Computed values

Compound  Symmetry  Case  Functional  Remark  Volume per atom [Å³/atom]  experiment
ZrTa$_2$WC$_4$  Cmmm  +3% equibiaxial strain in (010)  PET-OMat-S (machine-learned potential)  -  11.9  -
SiGe  P3m1  -  r2SCAN  -  21.4  -
Mn$_2$SbBr  R3m  -  rev-vdW-DF2  -  22.5  -
Ca$_2$ScVO$_6$  I4/m  -1% equibiaxial strain in (001)  LDA  -  10.8  -
RuCoNiSi6  Imm2  -  PBE  -  13.7  -
Zn$_3$As$_2$ (zinc arsenide)  Pn$\bar{3}$m  -  PET-OMat-S (machine-learned potential)  -  21.2  volume = 19.61 Å³/atom (diffraction)
PbFe$_2$HfO$_6$  R32  -  PBE  not the ground state  11.4  -
YGa$_2$AlN$_4$  Pm  -  PBE  -  13.0  -
NaLiNb$_2$O$_6$  R3  -  PET-OMat-S (machine-learned potential)  -  12.0  -
SiSe$_2$ (silicon diselenide)  Ibam  +0.75% equibiaxial strain in (100)  LDA  -  26.6  unstrained SiSe2 (Ibam): volume = 28.25 Å³/atom (diffraction)
AlSb (aluminum antimonide)  F$\bar{4}$3m  -  PBEsol  -  29.2  volume = 28.86 Å³/atom (diffraction)
Hf$_3$Si$_3$N$_8$  Pm  -  PBE  -  13.6  -